Calculated properties

With DFT-PBEsol, we obtain for InGa4Sb5 (R3m) a volume of 29.7 Å³/atom. Calculations on Sn2Ir2Mg (P-3m1, no. 164) with DFT-r2SCAN yield a volume of 18.8 Å³/atom. With DFT-HSE06, we obtain for CaTaNO2 (P4mm) a volume of 13.3 Å³/atom. Calculations on Al2Ga4As3Sb3 (P3m1) with DFT (LDA) yield a volume of 25.1 Å³/atom. Calculations on BeCaF4 (I4_1/a, no. 88) with PET-OMat-S (machine-learned potential) yield a volume of 11.3 Å³/atom. Calculations on GaCu4Hf (F-43m, no. 216) with HISS+SOC yield a volume of 13.8 Å³/atom. With MACE-MPA-0 (machine-learned potential), we obtain for Al2In2PAs3 (Pmm2, no. 25) a volume of 25.5 Å³/atom. With DFT-PBEsol, we obtain for HfZn3Ga3 (R-3m) a volume of 17.4 Å³/atom. With DFT-HSE06, we obtain for PdTi5 (P4/mmm, no. 123) a volume of 16.7 Å³/atom. Calculations on PbSnO3 (R3m) with DFT-PBEsol (remark: doubtful: two programs disagree under PBEsol) yield a volume of 13.8 Å³/atom. When PbSnO3 (Fd-3m) is measured, the volume is 15.39 Å³/atom (diffraction). With DFT-r2SCAN, we obtain for InAgTe2 (C2/m, no. 12) a volume of 27.2 Å³/atom. As measured, InAgTe2 (I-42d) has a volume of 33.02 Å³/atom (diffraction). With GFN1-xTB (tight binding), we obtain for CdPb3Se4 (C2/m, no. 12) (under biaxial strain of -2.25% in the (010) plane) a volume of 25.0 Å³/atom. Calculations on CuNb2C (R-3m, no. 166) with DFT-PBEsol yield a volume of 13.6 Å³/atom. With DFT-r2SCAN, we obtain for Bi2FeBa3O9 (P-3m1, no. 164) (under 6 GPa) a volume of 14.3 Å³/atom. With HISS, we obtain for Cd4MgSe5 (R3m, no. 160) (under biaxial strain of +1.2% in the (0001) plane) a volume of 28.4 Å³/atom. With HSE03, we obtain for Fe2MnGe3 (Cmmm, no. 65) (remark: doubtful) a volume of 16.2 Å³/atom. Calculations on CuAu-type InAgS2 with DFT-HSE06 yield a volume of 24.7 Å³/atom. In experiments on InAgS2 (R-3m), the volume is 19.76 Å³/atom (diffraction). Calculations on LaLiTe2 (R-3m, no. 166) with PBEsol+D3 yield a volume of 29.6 Å³/atom. Calculations on Sc2C (P6_3/mmc, no. 194) with DFT (LDA) yield a volume of 17.1 Å³/atom. With MACE-MPA-0 (machine-learned potential), we obtain for Ni2LaB2 (C2/c, no. 15) a volume of 13.1 Å³/atom. With DFT-PBEsol, we obtain for TaMn4Ru (F-43m) (+1% biaxial strain in the (111) plane) a volume of 12.1 Å³/atom. With DFT-PBEsol, we obtain for WTi5 (Cmmm, no. 65) a volume of 16.4 Å³/atom. Calculations on Al4PtSi (R-3m, no. 166) with DFT-PBEsol yield a volume of 17.4 Å³/atom. Calculations on Pt2Nb (Fd-3m, no. 227) with DFT-PBEsol yield a volume of 16.2 Å³/atom. As measured, Pt2Nb (Immm) has a volume of 15.60 Å³/atom (diffraction). Calculations on Ni2CuPt6Co3 (C2/m, no. 12) with MACE-MPA-0 (machine-learned potential) yield a volume of 13.8 Å³/atom. Calculations on anatase TiO2 (+1.6% [001] uniaxial strain) with DFT (LDA) yield a volume of 11.1 Å³/atom. Experiment gives unstrained TiO2 (I41/amd) a volume of 12.01 Å³/atom (diffraction). Calculations on NiHf2La (P4/mmm, no. 123) with r²SCAN+rVV10 yield a volume of 21.0 Å³/atom. With r²SCAN+D3(BJ)-ATM, we obtain for Sn2HfSe6 (R-3, no. 148) (under 2 GPa) a volume of 25.0 Å³/atom. Calculations on GaN (R3m) (+0.8% biaxial strain in the (0001) plane) with Tersoff (force field) yield a volume of 11.5 Å³/atom. Experimentally, unstrained GaN (P63mc) has a volume of 11.52 Å³/atom (diffraction). Calculations on BiSnCu (F-43m, no. 216) with DFT-r2SCAN yield a volume of 24.3 Å³/atom. Calculations on CoFeMoSi (F-43m, no. 216) with DFT-HSE06 yield a volume of 12.1 Å³/atom. With DFT-r2SCAN, we obtain for In3GaP3Sb (Cm, no. 8) a volume of 26.5 Å³/atom.